Computed values

According to LAK, BaSrW2O8 [I-4] (+1.5% biaxial strain in the (001) plane) has a calculated band gap of 4.9 eV.
At the SCAN level, HfVS4 [C2/m] (FM ordering) shows a calculated band gap of 0.0 eV.
When TiO2 (TiO2(B)) is measured, the band gap is 3.0 eV (n-type). At the HSE06 level, titanium dioxide [P42/nmc] (keeping the HfO2 lattice) shows a calculated band gap of 3.2 eV.
At the HSE06@PBE level, In2AlGaO6 [R3] (-3% biaxial strain in (0001), no Poisson relaxation) shows a calculated band gap of 3.9 eV.
At the PBEsol level, ScAl2As3 [P-6m2] shows a calculated band gap of 0.0 eV.
Experimentally, SiO2 (quartz, P3121) has a band gap of 9.0 eV (approximate). At the PBEsol level, silica [C2] shows a calculated band gap of 5.7 eV.
At the rev-vdW-DF2 level, YCd4PO4 [P4/mmm] shows a calculated band gap of 0.0 eV.
According to PBEsol, InGaAsSb [P3m1] ([0001], [1-100] shear strain component = +1.5%) has a calculated band gap of 0.0 eV.
In the lab, unstrained W0.5Mo0.5S2 (alloy, P63/mmc) shows a band gap of 1.4 eV (photoluminescence at ambient conditions). According to PBE0@PBE, ordered W0.5Mo0.5S2 [P-6m2] (+2.4% uniaxial deformation along [11-20]) has a calculated band gap of 1.9 eV.
At the LAK level, Na2TiCrO6 [P4/mmm] shows a calculated band gap of 0.0 eV.
In the lab, Mg2Ge (Fm-3m) shows a band gap of 0.54 eV (antifluorite, 298 K, indirect). At the HSEsol level, antifluorite magnesium germanide shows a calculated band gap of 0.5 eV.
At the PBE0@PBE level, SnSi7C8 [Cm] shows a calculated band gap of 3.2 eV.
According to HSEsol, zinc silicon nitride [P3m1] has a calculated band gap of 1.9 eV.
Experiment gives MgSiO3 (enstatite, Pbca) a band gap of 8.8 eV (300 K, normal-incidence specular reflectance). According to PBE, magnesium metasilicate [R3m] has a calculated band gap of 0.4 eV.
According to PBEsol, ordered Ta0.5Nb0.5N [P321] has a calculated band gap of 0.0 eV.
At the LDA level, CoCu [Pm-3m] (keeping the CoPd lattice) shows a calculated band gap of 0.0 eV.
At the LDA level, HCdOBr [P63mc] (keeping the HCdOCl lattice) shows a calculated band gap of 1.7 eV.
In experiments on unstrained AgAlSe2 (I-42d), the band gap is 2.55 eV. According to WC, chalcopyrite silver aluminum selenide [I-42d] (+3% biaxial strain parallel to (110)) has a calculated band gap of 0.9 eV.
At the rVV10 level, SnGeSb4Se8 [R-3m] shows a calculated band gap of 0.0 eV.
When HfSiO4 (amorphous) at ambient pressure is measured, the band gap is 6.0 eV. According to PBE, HfSiO4 [Cmmm] (at 4.5 GPa) has a calculated band gap of 2.0 eV.
At the HSE06@PBE level, InAlO3 [R3c] shows a calculated band gap of 4.0 eV.
At the HSE06@PBE level, SnPbHf2O6 [Amm2] (-1% biaxial strain parallel to (010)) shows a calculated band gap of 3.3 eV.
Measurements on Mg0.5Zn0.5O (alloy) find a band gap of 4.5 eV (film). According to r2SCAN, MgZnO2 [P3m1] has a calculated band gap of 2.4 eV.
Experiment gives ScCuO2 (3-layer polytype, R-3m) at ambient pressure an optical gap of 3.88 eV (powder, UV-vis absorption spectra). At the PBEsol level, 3R-ScCuO2 (at 3 GPa) shows a calculated band gap of 2.2 eV.
According to HSE06, BaSrRu2O6 [Imm2] (-1% biaxial strain parallel to (001)) has a calculated band gap of 0.0 eV.
At the rev-vdW-DF2 level, WMoSe2Te2 [P3m1] (-0.75% uniaxial strain along [11-20]) shows a calculated band gap of 0.5 eV.
According to HSE06, HfPtS4 [P2/m] (+1.2% biaxial strain parallel to (100)) has a calculated band gap of 1.4 eV.
According to revPBE, HfTiCN [R3m] has a calculated band gap of 0.0 eV.
At the HSE06@PBE level, AgBiNCl [R3m] (at 2 GPa) shows a calculated band gap of 1.4 eV.
In experiments on unstrained Si3N4 (P31c), the optical gap is 5.6 eV (powder, diffuse reflectance edge). At the PBE level, alpha-silicon nitride (-1.5% biaxial strain parallel to (10-10)) shows a calculated band gap of 4.6 eV.
According to PW91, SnSiGe2 [R3m] (-1% biaxial strain in the (10-10) plane) has a calculated band gap of 0.0 eV.
According to PBE, Zr2Ta3C5 [R-3m] has a calculated band gap of 0.0 eV.